Computed values

Within MACE-MPA-0 (machine-learned potential), HgZn₂S₃ in P6₃mc is found to have an average volume per atom of 22.3 Å^3/atom.
Within PBE+D3(BJ), cubic SbNa₃ in Fm3̄m is found to have an electron effective mass of 0.06 m_e.
Within DFT (PBE), Pb₄SSe₂Te in R3m ((0001)-plane biaxial strain: -0.5%) is found to have a cell length a of 4.397 Å, a length of lattice vector c of 43.54 Å, a mass per unit volume of 7.834 g/cm^3, a mean NN distance of 3.090 Å, a minimum distance from Se to its nearest neighbors of 3.095 Å and a longest Se–X distance (X = first-shell neighbor) of 3.116 Å.
ordered Hf₀.₇₅Zr₀.₂₅Mo₂ in R3m was studied in DFT (PBEsol), where its cell length a equals 5.307 Å, its length of lattice vector c equals 25.99 Å, its mass per unit volume equals 10.96 g/cm^3, its mean NN distance equals 2.802 Å, its minimum distance from Hf to its nearest neighbors equals 3.100 Å and its longest Hf–X distance (X = first-shell neighbor) equals 3.256 Å.
AlBN2 in P-4m2 (-1.2% biaxial strain in the (001) plane) was studied in GW (G0W0@PBEsol), where its computed VBM–CBM gap equals 4.66 eV.
Within DFT (PBE), Ta₂Se₅ in Cmmm is found to have a DOS near EF (about ±0.2 eV) of 0.590 states/eV per atom.
Within DFT (PBE), ringwoodite (Mg₂SiO₄) (applied [001]–[110] shear of +1.8%) is found to have an electron effective mass of 0.38 m_e.
K2NaV6O13 in C2/m was studied in PBE+U, where its cell length a equals 15.05 Å, its b-axis lattice constant equals 3.862 Å, its length of lattice vector c equals 9.292 Å and its angle β between the conventional lattice vectors a and c equals 98.30 °.
Within WC, ordered EuS₀.₅Te₀.₅ in P4/mmm (remark: doubtful) is found to have a DOS near EF (about ±0.2 eV) of 0.654 states/eV per atom and a spin polarization ratio near the Fermi energy of 83.77 %.
Within DFT (PBEsol), CrTiNbN₃ in P3m1 ((112̄0)-plane biaxial strain: -1%) is found to have a lattice strain perpendicular to the (112̄0) planes of 0.705 %.
4H(b)-TaSe₂ was studied in MACE-MPA-0 (machine-learned potential) (remark: doubtful: it includes the strain energy of another functional's geometry), where its ΔHf equals -0.80 eV per atom.
Within HSE06@PBE, wurtzite BeTe in P63mc is found to have a computed VBM–CBM gap of 2.83 eV. In experiments on BeTe (F-43m), the band gap is 2.8 eV.
Fe₃Pt₂Co₃ in P4̄m2 ((001)-plane biaxial strain: +1%) was studied in DFT (PBE), where its average volume per atom equals 12.7 Å^3/atom.
face-centered cubic Nb was studied in DFT (PBE), where its average volume per atom equals 18.7 Å^3/atom. As measured, Nb (Im-3m) has a volume of 18.56 Å³/atom (diffraction).
Within MACE-MPA-0+D3(BJ) (machine-learned potential), ideal beta-cristobalite GeO2 in Fd-3m is found to have a ΔHf of -1.67 eV per atom. In the lab, GeO2 (phase not stated) shows a formation enthalpy of -580 kJ/mol (298 K).
KCu₂NbSe₄ in Ama2 was studied in DFT (r2SCAN) (remark: doubtful), where its electron effective mass equals 1.49 m_e.
Within DFT (r2SCAN), ordered AlP₀.₇₅As₀.₂₅ in Amm2 (remark: without LO-TO splitting) is found to have a highest-frequency Γ mode without LO–TO splitting of 432 cm-1.
Within DFT (PBEsol), TaCoW₂ in F4̄3m (+3% biaxial strain in (001), no Poisson relaxation) (remark: not the ground state) is found to have a mean NN distance of 2.742 Å, a minimum distance from W to its nearest neighbors of 2.742 Å and a longest W–X distance (X = first-shell neighbor) of 2.742 Å.
Within DFT (PBE), V4Ni4Si5P2 in I4/mmm is found to have an average volume per atom of 12.2 Å^3/atom.
Within SCAN, γ-AgI (I4̄m2 before relaxation) is found to have an average volume per atom of 35.3 Å^3/atom. In the lab, AgI (F-43m) shows a volume of 34.31 Å³/atom (diffraction).
Within PET-OMAD-S (machine-learned potential), WTaAl₆ in C2/m is found to have a B0 of 137 GPa.
BaSrMn2O6 in Fm-3m was studied in DFT (PBEsol) (remark: not the ground state), where its B0 equals 181 GPa.
TlAg₃Se₂ in C2/m (-2.4% biaxial strain in (001), no Poisson relaxation) was studied in HSE06@PBE, where its computed VBM–CBM gap equals 0.99 eV.
Within MACE-MPA-0 (machine-learned potential), CrFe₄ in C2/m is found to have an average volume per atom of 11.8 Å^3/atom.
Within PBE+D3(BJ), W₂MoReSe₈ in P3m1 (uniaxially strained by +2% along [11̄00], zero transverse strain) is found to have a total magnetic moment per atom of 0.04 Bohr magnetons per atom.
Sc₃HfCu₈ in R3m (fixed Sc₃HfIr₈ cell) was studied in DFT (r2SCAN), where its mean NN distance equals 2.693 Å and its average distance from the Cu site to its 6 nearest neighbors equals 2.601 Å.
ordered Sc₀.₆In₀.₄N in C2/m (uniaxial strain ε = -2.25% along [001]) was studied in PET-OMat-S+D3(BJ) (machine-learned potential), where its average volume per atom equals 11.7 Å^3/atom.
Ag2SnBr6 in Fm-3m was studied in DFT (PBEsol), where its hole effective mass (harmonic mean over directions) equals 0.974 m_e.
An ultrathin sheet of HfSTe (+2.4% in-plane biaxial strain) was studied in DFT (PBEsol), where its ionization potential equals 4.64 eV.
Ba2ZrTiSe6 in Pmm2 was studied in DFT (PBE), where its longest Zr–X distance (X = first-shell neighbor) equals 2.714 Å.
TiB₂ in P6/mmm (fixed HfB₂ cell) was studied in PET-OMat-S (machine-learned potential), where its lowest q = 0 optical phonon frequency ν_opt (minus sign if imaginary) equals 359.1 cm-1.
Within DFT (PBE), CuPt-ordered Ga₀.₅Al₀.₅As (uniaxial strain ε = +2.4% along [0001]) is found to have an average volume per atom of 24.0 Å^3/atom.